Crystal  Symmetry  System  Functional  Remark  Result  experiment
PbHgTe2  R-3m  -  DFT (r2SCAN)  -  lattice parameter a 4.481 Å; c 21.69 Å; ρ_calc 8.758 g/cm³; mean nearest-neighbor separation 3.126 Å; minimum distance from Te to its nearest neighbors 3.096 Å; longest Te–X distance (X = first-shell neighbor) 3.218 Å  -
K4AlTaCl12  R-3m, No. 166  ε_biax = +1.6% in the (10-10) plane  DFT (PBEsol)  -  lattice parameter a 6.887 Å; c 35.09 Å; ρ_calc 2.696 g/cm³; mean nearest-neighbor separation 2.510 Å; minimum distance from K to its nearest neighbors 3.052 Å; longest K–X distance (X = first-shell neighbor) 3.532 Å  -
EuNi2As2  I4/mmm, No. 139  ε_biax = -0.8% in the (001) plane  DFT (PBE)  -  lattice parameter a 4.076 Å; c 10.23 Å; ρ_calc 8.190 g/cm³; mean nearest-neighbor separation 2.531 Å; minimum distance from As to its nearest neighbors 2.367 Å; longest As–X distance (X = first-shell neighbor) 2.367 Å  unstrained EuNi2As2 (tetragonal ThCr2Si2-type, I4/mmm): a = 4.114, c = 10.091 Å (single crystal, 300 K, diffraction)
Y2Sc2InN5  R3m, No. 160  -0.75% [0001] uniaxial strain  DFT (PBEsol)  -  lattice parameter a 3.320 Å; c 39.72 Å; ρ_calc 5.947 g/cm³; mean nearest-neighbor separation 2.310 Å; minimum distance from Y to its nearest neighbors 2.354 Å; longest Y–X distance (X = first-shell neighbor) 2.396 Å  -
In3Cu5O4  C2/m, No. 12  -  DFT (PBEsol)  -  lattice parameter a 10.11 Å; b-axis length 5.798 Å; c 7.634 Å; ρ_calc 6.278 g/cm³; mean nearest-neighbor separation 1.974 Å; cell angle beta (conventional cell) 120.9 °  -
MnPt  P4/mmm, No. 123  ε_biax = +1% in the (001) plane  DFT (PBEsol)  doubtful: the run may have ended in a false, metastable or unconverged electronic or spin state  lattice parameter a 2.771 Å; c 3.653 Å; ρ_calc 14.80 g/cm³; mean nearest-neighbor separation 2.679 Å; minimum distance from Mn to its nearest neighbors 2.679 Å; longest Mn–X distance (X = first-shell neighbor) 2.771 Å  unstrained MnPt (L1_0, P4/mmm): a = 2.83, c = 3.665 Å (primitive tetragonal cell)
ordered W0.75Mo0.25C  Amm2, No. 38  +1.5% [100] uniaxial strain  DFT (PBE)  -  lattice parameter a 2.966 Å; b-axis length 5.673 Å; c 10.07 Å; ρ_calc 13.64 g/cm³; mean nearest-neighbor separation 2.201 Å; minimum distance from W to its nearest neighbors 2.197 Å  -
PbAl2TiO6  P-3m1, No. 164  -  DFT (PBE)  -  lattice parameter a 3.355 Å; c 11.88 Å; ρ_calc 5.806 g/cm³; mean nearest-neighbor separation 1.926 Å  -
MnFeCoPd  Amm2, No. 38  ε_biax = +1.5% in the (001) plane  DFT (PBE)  -  lattice parameter a 4.242 Å; b-axis length 6.081 Å; c 8.374 Å; ρ_calc 8.491 g/cm³; mean nearest-neighbor separation 2.534 Å; minimum distance from Mn to its nearest neighbors 2.551 Å  -
Hf3N2O3  Cmcm, No. 63  -2.25% [100] uniaxial strain  DFT (PBEsol)  -  lattice parameter a 3.932 Å; b-axis length 10.57 Å; c 10.57 Å; ρ_calc 9.249 g/cm³; mean nearest-neighbor separation 2.071 Å; minimum distance from O to its nearest neighbors 2.064 Å  -
CaSrZr2O6  Amm2  -  DFT (PBEsol)  -  lattice parameter a 8.197 Å; b-axis length 5.785 Å; c 5.955 Å; ρ_calc 4.777 g/cm³; mean nearest-neighbor separation 2.104 Å  -
ordered W0.125Mo0.875N  P2/m, No. 10  -  DFT (PBE)  -  lattice parameter a 4.957 Å; b-axis length 2.857 Å; c 11.44 Å; ρ_calc 9.918 g/cm³; mean nearest-neighbor separation 2.166 Å; cell angle beta (conventional cell) 90.00 °  -
WReS4  P21/m, No. 11  P = 3 GPa  r²SCAN+D3(BJ)  -  lattice parameter a 5.647 Å; b-axis length 3.161 Å; c 11.74 Å; ρ_calc 7.969 g/cm³; mean nearest-neighbor separation 2.375 Å; minimum distance from W to its nearest neighbors 2.377 Å  -
ordered W0.5Mo0.5  Imma, No. 74  -1.2% [010] uniaxial strain  DFT (PBEsol)  -  lattice parameter a 3.153 Å; b-axis length 4.394 Å; c 8.927 Å; ρ_calc 15.03 g/cm³; mean nearest-neighbor separation 2.704 Å; minimum distance from W to its nearest neighbors 2.704 Å  -
W4Mo3N7  P-6m2, No. 187  ε_biax = -1.2% in the (11-20) plane  DFT (r2SCAN)  -  lattice parameter a 2.842 Å; c 19.94 Å; ρ_calc 13.22 g/cm³; mean nearest-neighbor separation 2.152 Å; minimum distance from Mo to its nearest neighbors 2.197 Å; longest Mo–X distance (X = first-shell neighbor) 2.222 Å  -
Ge3Si3N8  Pm  +2.25% biaxial strain in the (001) plane  DFT (PBEsol)  -  lattice parameter a 7.998 Å; b-axis length 3.061 Å; c 7.768 Å; ρ_calc 4.200 g/cm³; mean nearest-neighbor separation 1.775 Å; minimum distance from Ge to its nearest neighbors 1.823 Å  -
Li2BiSbO6  R3, No. 146  ε_biax = +1.6% in the (0001) plane  DFT (PBEsol)  -  lattice parameter a 5.438 Å; c 14.32 Å; ρ_calc 5.987 g/cm³; mean nearest-neighbor separation 2.047 Å; minimum distance from O to its nearest neighbors 2.001 Å; longest O–X distance (X = first-shell neighbor) 2.392 Å  -
V2AuAl4  Cmcm  -  DFT (PBE)  -  lattice parameter a 3.847 Å; b-axis length 29.38 Å; c 3.785 Å  -
ordered Ge0.625Si0.375  P3m1, No. 156  -1.2% [0001] uniaxial strain  DFT (PBEsol)  -  lattice parameter a 3.951 Å; c 12.78 Å; ρ_calc 4.301 g/cm³; mean nearest-neighbor separation 2.396 Å; minimum distance from Ge to its nearest neighbors 2.379 Å; longest Ge–X distance (X = first-shell neighbor) 2.455 Å  -
KH  Fm-3m  -  DFT (PBEsol)  -  lattice parameter a 5.576 Å; ρ_calc 1.537 g/cm³; mean nearest-neighbor separation 2.788 Å  a = 5.7 Å (B1), density = 1470 kg/m³ (298 K)
NaYC2O6  C2, No. 5  -0.8% [100] uniaxial strain  DFT (PBE)  -  lattice parameter a 6.941 Å; b-axis length 5.103 Å; c 7.524 Å; ρ_calc 3.098 g/cm³; mean nearest-neighbor separation 1.507 Å; minimum distance from Na to its nearest neighbors 2.395 Å  -
Fe13Mn3  P4/mmm, No. 123  ε_biax = +1.5% in the (001) plane  DFT (PBEsol)  -  lattice parameter a 5.661 Å; c 5.445 Å; ρ_calc 8.477 g/cm³; mean nearest-neighbor separation 2.417 Å; minimum distance from Fe to its nearest neighbors 2.413 Å; longest Fe–X distance (X = first-shell neighbor) 2.428 Å  -
ordered Sn0.125Ge0.875Se  Cm, No. 8  -  rev-vdW-DF2  -  lattice parameter a 8.845 Å; b-axis length 7.846 Å; c 11.07 Å; ρ_calc 5.442 g/cm³; mean nearest-neighbor separation 2.600 Å; cell angle beta (conventional cell) 90.11 °  -
KLi2BN2  I4/mmm, No. 139  -  DFT (LDA)  -  lattice parameter a 3.827 Å; c 8.993 Å; ρ_calc 2.315 g/cm³; mean nearest-neighbor separation 1.826 Å  -